Computed values

| crystal | space group | system | functional | computed direct gap E_g,dir [eV] | experimental value |
|---|---|---|---|---|---|
| Cd₂SSe | P3m1, No. 156 | +1.5% biaxial strain in the (0001) plane | PBE+D4 | 0.750 | - |
| Zn₃CdBr₈ | - | nanosheet, on the lattice of Zn3CoBr8 | r²SCAN | 4.041 | - |
| RbNbWO₆ | Imma, No. 74 | on the lattice of CsNbWO6 | r²SCAN | 3.366 | - |
| Zn₂GeSiN₄ | Pc, No. 7 | -1% uniaxial strain along [001] | GGA-PBE | 2.639 | - |
| InAlN2 | Pmn21 | - | PBE0@PBE | 2.818 | Al0.5In0.5N (alloy, wurtzite, P63mc): optical gap = 2.56 eV (film, sputtered on sapphire, degenerate n-type 10^20-10^21 cm-3, Burstein-Moss shifted) |
| Cd₂ZnCl₆ | C2/m, No. 12 | +0.8% biaxial strain in the (010) plane | HSE06@PBE | 5.038 | - |
| GaAl2As3 | P3m1 | - | GW (G0W0@PBE) | 1.947 | - |
| cuprite Cu₂O | - | +2.4% biaxial strain in the (111) plane | r²SCANh | 1.500 | unstrained Cu2O (Pn-3m): band gap = 2.12 eV (300 K) |
| SnSSe | P2₁/m, No. 11 | - | LDA | 0.731 | - |
| GaAlO₃ | R3̄, No. 148 | -0.8% biaxial strain in the (0001) plane | HSE06@PBE | 5.784 | GaAlO3 (alloy, R-3c): band gap = 6.45 eV (film, XPS energy-loss onset) |
| β-BeO | - | -2% biaxial strain in the (001) plane | PBEsol+D3 | 7.346 | unstrained BeO (P63mc): band gap = 10.59 eV (ground-state structure, not zinc-blende) |
| ZrGeSi₂O₈ | C2/m, No. 12 | - | r²SCAN | 3.614 | - |
| HfTi₃O₈ | P2/m, No. 10 | -1% biaxial strain in the (001) plane | GFN1-xTB (tight binding) | 1.485 | - |
| Zr2N2O | P21/m | +3% biaxial strain in the (001) plane | GGA-PBE | 1.568 | - |
| SrHfN2 | P4/nmm | at 20 GPa | HSE06@PBE | 2.551 | - |
| MgZnTe₂ | Cm, No. 8 | - | GGA-PBE | 1.619 | - |
| Li₂CdZnP₂ | R3m, No. 160 | -4.5% uniaxial strain along [1-100] | HSE06@PBE | 1.514 | - |
| Ba₃SnTi₂O₉ | P4/mmm, No. 123 | - | HSE | 3.321 | - |
| CaB2SnO6 | R-3 | -1.5% biaxial strain in the (10-10) plane, other dimensions held | GGA-PBE | 4.199 | - |
| KMgP | P4/nmm | -4.5% biaxial strain in the (110) plane | GGA-PBE | 2.032 | - |
| Ge₃Si₃N₈ | R3, No. 146 | - | HSE06@PBE | 4.430 | - |
| Ga₃AlP₄ | Pmm2, No. 25 | -2% uniaxial strain along [001] | HSE06@PBE | 2.134 | - |
| Zn₃InAlO₆ | R3m, No. 160 | at 9 GPa | mBJ | 0.461 | - |
| GaAlN₂ | P3m1, No. 156 | +1.5% biaxial strain in the (0001) plane | HSE06@PBE | 3.986 | - |